Simulation summary

strontium calcium magnesium telluride (SrCaMgTe3) [C2/c] by DFT-PBEsol (remark: without LO-TO splitting) => highest-frequency Γ mode without LO–TO splitting 221 cm-1
ZnSe (zinc(II) selenide) [P3m1], +2% biaxial strain parallel to (0001) by DFT (r2SCAN) (remark: without LO-TO splitting) => highest-frequency Γ mode without LO–TO splitting 241 cm-1 [expt.: unstrained ZnSe (zinc blende, F-43m): highest zone-centre phonon 205 cm⁻¹ (powder, 300 K, Raman scattering)]